Simulation summary

Crystal  Symmetry  System  Theory  Result  measured
LuGaO3  P63cm  -  HSE06 hybrid DFT  calculated E_g 4.6 eV  -
alpha-Dy  -  -  r2SCAN meta-GGA  volume 32 Å³ per atom  volume = 31.52 Å³/atom (diffraction)
Hf₄Ni₄Si₇  I4/mmm  -  r2SCAN meta-GGA  volume 14 Å³ per atom  -
Ca₁₂Fe₃InAl₄Zr₈Si₄O₄₈  C2  -  r2SCAN+U  formation energy from the elements -3.3 eV atom⁻¹  -
Rh₃SnB  Pm3̄m  -  r2SCAN meta-GGA  bulk modulus B 216 GPa  -
BaTaS₃  P6₃/mmc  -  r2SCAN+rVV10  mass per unit volume 5.93 g/cm3; decomposition energy ΔE_d (compound minus competing phases) 4 meV per atom; atomisation energy per atom 5.74 eV atom⁻¹; DOS(E_F) 0.22 per eV per atom  density = 5.8 g/cm³ (hexagonal, BaVS3 type)
ScZr₄N₅  C2/m  neutral N vacancy (V_N)  r2SCAN meta-GGA  change in net spin moment caused by a single vacancy 0.00 μB  -
Sc₃AsS  Pnma  -  r2SCAN meta-GGA  formation energy from the elements -1.5 eV atom⁻¹  -